compound, space group, system, expt., method, theoretical bandgap energy [eV]
FeGe2, I4/mcm, +1% uniaxial strain along [100], "unstrained FeGe2 (I4/mcm): band gap 0 eV (metallic, no gap)", r2SCAN meta-GGA, 0.00